Simulation summary

Within HSE06, orthorhombic thallium lead iodide TlPbI3 (Cmcm) is found to have a calculated smallest direct gap of 2.787 eV. In experiments on it, the band gap is 2.25 eV (single crystal).

rhombohedral TaSi4C5 (R3m) was studied in PET-MAD-S 1.6 (machine-learned potential), where its shear modulus (Hill average) equals 143.4 GPa, its Young's modulus (Hill average) equals 349.1 GPa, its elastic constant C11 equals 430.3 GPa, its elastic constant C12 equals 88.01 GPa, its elastic constant C13 equals 82.48 GPa and its elastic constant C33 equals 487.6 GPa.

orthorhombic Cd2Mg2SeTe3 (Pmmm) was studied in PBEsol (remark: doubtful), where its density of states within about 0.2 eV of the Fermi level equals 0.186 states/eV per atom.

Within PBEsol, Co3ZnC (Pm-3m) is found to have a formation energy of 0.0 eV/atom.

L1₁-ordered PtCu (on the lattice of NiPt) was studied in PBEsol (remark: doubtful), where its density of states within about 0.2 eV of the Fermi level equals 0.403 states/eV per atom.

Within GLLB-SC, a 2D slab of Sn3SSe5 (+1% biaxial strain in its plane) is found to have a calculated smallest direct gap of 1.711 eV.

Within PW91, orthorhombic ordered Sc0.875In0.125N (Cmmm) (remark: doubtful: the gap is so narrow that the bands may be inverted) is found to have a hole mass (harmonic mean over directions) of 0.384 m_e.

Within PBE, tetragonal magnesium manganese telluride MgMn3Te4 (P-4m2) is found to have a net magnetic moment of 0.0 μB/atom.

tetragonal ordered In0.5Ga0.5Te (P4/ncc) was studied in rev-vdW-DF2, where its density of states within about 0.4 eV of the Fermi level equals 0.123 states/eV per atom and its energy relative to the P3m1 structure equals -2.99 meV/atom.

Within PBEsol, tetragonal Bi2OTeCl2 (P-4m2) is found to have a volume of 25 Å³/atom.

InSbS2 (R-3m) was studied in PET-OMAD-S (machine-learned potential), where its lowest optical phonon at the zone centre (negative if imaginary) equals 57.71 cm⁻¹.

monoclinic Pb2GeSiO8 (Pm) was studied in MACE-MPA-0 (machine-learned potential), where its formation energy equals -1.5 eV/atom.

Within PBEsol, Zr2NO (R-3m) (at 7.5 GPa) is found to have a volume of 11 Å³/atom.

tetragonal intermetallic MnAu2 (I4/mmm) (+1.5% biaxial strain in the (001) plane) was studied in AM05, where its net magnetic moment equals 1.3 μB/atom. Experiment gives unstrained MnAu2 (tetragonal, I4/mmm) a saturation moment per atom of 1.16 μB (in a saturating field, field-induced ferromagnetic state, extrapolated to infinite field and 0 K, magnetization).

Within SevenNet-l3i5 (machine-learned potential), TiSiC2 (P63mc) (-4.5% uniaxial strain along [1-100]) is found to have a volume of 12 Å³/atom.

Within r²SCAN, tetragonal intermetallic Ti2TaMoRu4 (P4/mmm) is found to have a density of 10.81 g/cm³, a mean distance to the nearest neighbour of 2.675 Å, a lattice constant a of 4.346 Å, a lattice constant c of 6.319 Å and a mean distance from the Mo site to its 8 nearest neighbours of 2.711 Å.

orthorhombic intermetallic MgCuZn (Imma) (+2% uniaxial strain along [100]) was studied in SevenNet-0 (machine-learned potential), where its volume equals 15 Å³/atom.

Within r²SCAN, monoclinic V2S3O10 (C2/c) is found to have a net magnetic moment of 0.3 μB/atom.

Within PBE, B2 ZnEr (+2% uniaxial strain along [110]) is found to have a density of states within about 0.2 eV of the Fermi level of 8.001 states/eV per atom, a mean Fermi velocity of 0.468 10⁵ m/s, a spin polarisation near the Fermi level of -92.23 % and a largest spin moment on one atom of 2.403 μB.

tetragonal barium iron niobium oxide Ba2FeNbO6 (P4/mmm) (+1.6% biaxial strain in the (110) plane, other dimensions held) was studied in PBEsol, where its density of states within about 0.2 eV of the Fermi level equals 0.249 states/eV per atom, its spin polarisation near the Fermi level equals -46.77 %, its largest spin moment on one atom equals 3.470 μB, its energy relative to the unstrained cell equals 5.632 meV/atom and its mean in-plane stress, positive in tension equals 4.591 GPa.

cubic lanthanum titanium cobalt sulfide La2TiCoS6 (Fm-3m) was studied in HSE06 (remark: doubtful), where its largest spin moment on one atom equals 1.064 μB.

trigonal WSSe (P-3m1) was studied in SCAN (remark: doubtful: it includes the strain energy of another functional's geometry), where its formation energy equals -0.7 eV/atom.

Within GFN1-xTB (tight binding), hexagonal tungsten sulfide WS2 (P63/mmc) (+2.4% uniaxial strain along [11-20]) is found to have a hole mass (harmonic mean over directions) of 0.609 m_e, an energy relative to the unstrained cell of 5.552 meV/atom and a uniaxial stress, positive in tension of 4.217 GPa. In experiments on WS2 (single layer, P63/mmc), the hole mass is 0.39 m_e (monolayer, film, 300 K, parabolic fit of ARPES bands).

cubic BaSi2 (P4132) was studied in r²SCAN, where its volume equals 25 Å³/atom. In experiments on BaSi2 (P-3m1), the volume is 25.20 Å³/atom (diffraction).